Simulation summary

Calculations on triiron silicide (Fe₃Si) (#221) with r2SCAN yield a magnetic moment of 1.88 Bohr magnetons per atom. When Fe3Si (Fm-3m) is measured, the saturation moment per atom is 1.2 μB (saturation magnetization).
Calculations on CoPd₃GeSi₃ (#6) with PBE yield a minimum first-shell distance around Co of 2.320 Å and a longest Co bond length in the first coordination shell of 2.477 Å.
Calculations on GeSiO4 (Cmmm) (+2.4% biaxial strain in the (001) plane) with PBEsol yield an ε(0) of 14.7.
With PET-OMAD-S (machine-learned potential), we obtain for CoTiSn (#194) (+1% biaxial strain in the (10-10) plane) an E(ε) − E(0) of 1.609 meV atom⁻¹ and a direction-averaged in-plane stress σ_ip (positive for tension) of 1.611 GPa.